- monoclinic Cd$_3$Te$_2$Se in Cm: DFT (r2SCAN) volume 33.1 Å³ per atom
- In2AsBr3 in P4/mmm: MACE-MPA-0 (machine-learned potential) volume 30.3 Å³ per atom
- orthorhombic Co$_2$NiSi$_6$ in Immm: PET-MAD-S 1.6 (machine-learned potential) volume 12.6 Å³ per atom
- hexagonal titanium(IV) oxide in P6$_2$22: SevenNet-0 (machine-learned potential) volume 20.1 Å³ per atom; vs experimental value: TiO2 (P42/mnm): volume 10.41 Å³/atom (diffraction)
- trigonal BaCd$_2$Sb$_2$ in P$\bar{3}$m1: MACE-MPA-0 (machine-learned potential) volume 33.2 Å³ per atom
- AuCd-type MoPt: MEAM (force field) volume 14.8 Å³ per atom
- monoclinic ordered Zn$_{0.5}$Cd$_{0.5}$Te$_{0.25}$Se$_{0.5}$S$_{0.25}$ in P2: PET-OMAD-S (machine-learned potential) volume 25.6 Å³ per atom
- tetragonal Ga$_2$AlSb$_3$ in I$\bar{4}$m2: DFT (PBE) volume 30.0 Å³ per atom
- AlSb in F-43m: PET-OMAD-S (machine-learned potential) volume 29.2 Å³ per atom; vs experimental value: volume 28.86 Å³/atom (diffraction)
- monoclinic NbW$_3$Se$_4$Te$_4$ in Pm: PBE+D3(BJ) volume 22.3 Å³ per atom
- orthorhombic CoPt$_2$Ni in Pmmm: MACE-MPA-0 (machine-learned potential) volume 13.5 Å³ per atom
- chalcopyrite AgGaS2 in I-42d: PET-OMAD-S (machine-learned potential) volume 21.0 Å³ per atom; vs experimental value: volume 21.30 Å³/atom (diffraction)
- monoclinic ordered In$_{0.5}$Al$_{0.25}$Ga$_{0.25}$N in Pm: SevenNet-0 (machine-learned potential) volume 13.4 Å³ per atom
- monoclinic ordered Rb$_{0.5}$K$_{0.5}$Cu$_3$S$_2$ in Cm: DFT (PBEsol) volume 17.6 Å³ per atom
- chalcopyrite ZnSnAs2 in I-42d: DFT (PBEsol) volume 25.0 Å³ per atom; vs experimental value: volume 25.04 Å³/atom (diffraction)
- tetragonal stannic fluoride in I4/mmm: PBE+D3(BJ) volume 13.8 Å³ per atom; vs experimental value: volume 13.01 Å³/atom (diffraction)
- Sb4S3Te3 in Cm: PBE+D3(BJ) volume 27.4 Å³ per atom
- rhombohedral ordered In$_{0.8}$Al$_{0.2}$P in R3m: DFT (PBEsol) volume 24.4 Å³ per atom
- cubic ordered Zn$_{0.25}$Cd$_{0.75}$Te in P$\bar{4}$3m: DFT (PBE) volume 34.4 Å³ per atom
- rhombohedral ordered Sn$_{0.75}$Si$_{0.25}$O$_2$ in R$\bar{3}$: DFT (PBE) volume 10.4 Å³ per atom
- monoclinic Al$_3$In$_3$SbAs$_4$P in Cm: DFT (PBEsol) volume 25.8 Å³ per atom
- orthorhombic Ba$_2$CdAs$_2$ in Cmc2$_1$: PET-MAD-S 1.6 (machine-learned potential) volume 32.8 Å³ per atom; vs experimental value: volume 32.18 Å³/atom (150 K, diffraction)
- monoclinic Ge$_2$BiSbTe$_5$ in Cm: PET-OMat-S (machine-learned potential) volume 33.3 Å³ per atom
- perovskite potassium bismuthate: DFT (PBEsol) volume 14.8 Å³ per atom
- monoclinic BaSnS$_2$ in P2$_1$/c: SevenNet-0 (machine-learned potential) volume 31.5 Å³ per atom; vs experimental value: volume 28.57 Å³/atom (diffraction)
- NaTlGa2Te4 in I422: WC volume 28.4 Å³ per atom
- orthorhombic ordered In$_{0.75}$Al$_{0.25}$As$_{0.75}$Sb$_{0.25}$ in Amm2: DFT (PBE) volume 29.5 Å³ per atom
- monoclinic Pt$_3$Ni$_4$ in C2/m: DFT (PBE) volume 13.2 Å³ per atom
- tetragonal Sc$_2$TaVO$_8$ in I$\bar{4}$: DFT (PBEsol) volume 10.6 Å³ per atom
- CaCdC2O6 in P21/c: DFT (PBE) volume 12.7 Å³ per atom
- beta-MoSi2 in P6222: DFT (PBE) volume 13.6 Å³ per atom; vs experimental value: MoSi2 (I4/mmm): volume 13.42 Å³/atom (diffraction)
- cubic ordered MgSe$_{0.75}$S$_{0.25}$ in Pm$\bar{3}$m: DFT (PBE) volume 20.2 Å³ per atom